{"formula": "cubic KTaO3", "xc": "DFT-PBEsol", "volume [Å³ per atom]": 12.7, "experiment": "volume 12.69 Å³/atom (298 K, diffraction)"}
{"formula": "CsTlCl3", "sg": "Fm-3m", "xc": "DFT-r2SCAN", "volume [Å³ per atom]": 34.8}
{"formula": "B1 ZrN", "xc": "DFT-PBE", "volume [Å³ per atom]": 12.3, "experiment": "volume 11.99 Å³/atom (diffraction)"}
{"formula": "alpha-Bi", "xc": "rSCAN", "volume [Å³ per atom]": 36.9, "experiment": "volume 35.39 Å³/atom (diffraction)"}